Formula; Symmetry; Method; Remark; Result; measured
HgCdP4; No. 14; r2SCAN+rVV10; -; B_0 64 GPa; -
KGaOS; No. 63; r2SCAN+rVV10; -; "theoretical density 3.47 g/cc; decomposition energy (negative if stable) 23 meV/atom; crystal binding energy relative to isolated atoms 4.12 eV atom⁻¹"; -
Sm3Ru2Ge4; No. 12; DFT (r2SCAN); -; cell volume per atom 20.6 Å^3/atom; volume = 20.09 Å³/atom (diffraction)
CuAlMo2O8; No. 2; DFT (r2SCAN); -; enthalpy of formation -2.11 eV atom⁻¹; -
Zn4In3Ge4Te12; P3m1; r2SCAN+rVV10; -; enthalpy of formation -0.27 eV atom⁻¹; -
PtCuZnGa; No. 216; r2SCAN+rVV10; -; cell volume per atom 13.6 Å^3/atom; -
NiIr4Ga3; I4/mmm; DFT (r2SCAN); the magnetic order is undecided; "site magnetic moment (max.) 1.09 μ_B; saturation magnetization 0.18 T; spin polarization ratio at the Fermi energy (absolute value) 25 %"; -
ZnSeO3; Pbca; DFT (r2SCAN); -; net magnetic moment μ 0.00 μB/atom; -
CaAl3; No. 221; r2SCAN, from the Fermi surface; -; average unscreened plasma frequency 6.18 eV; -
Co32Si15B; No. 6; DFT (r2SCAN); -; "site magnetic moment (max.) 1.53 μ_B; saturation magnetization 0.61 T; spin polarization ratio at the Fermi energy (absolute value) 37 %; energetic preference for ferromagnetism over the lowest-lying alternative ordering 13 meV per magnetic atom"; -
Ti2OsIr2Ge2; No. 122; DFT (r2SCAN); -; cell volume per atom 15.4 Å^3/atom; -
Ba4SrAs4; No. 64; DFT (r2SCAN); -; cell volume per atom 34.1 Å^3/atom; -